Computed values

Compound & Symmetry & System & Functional & Computed minimum direct band gap [eV] & measured \\
\hline
Cu2ZnI4 & I-42m & +2% uniaxial strain along [100] & DD-RSH-CAM & 4.173 & Cu2ZnI4 (I-42m): band gap 3.1 eV (film, optical absorption) \\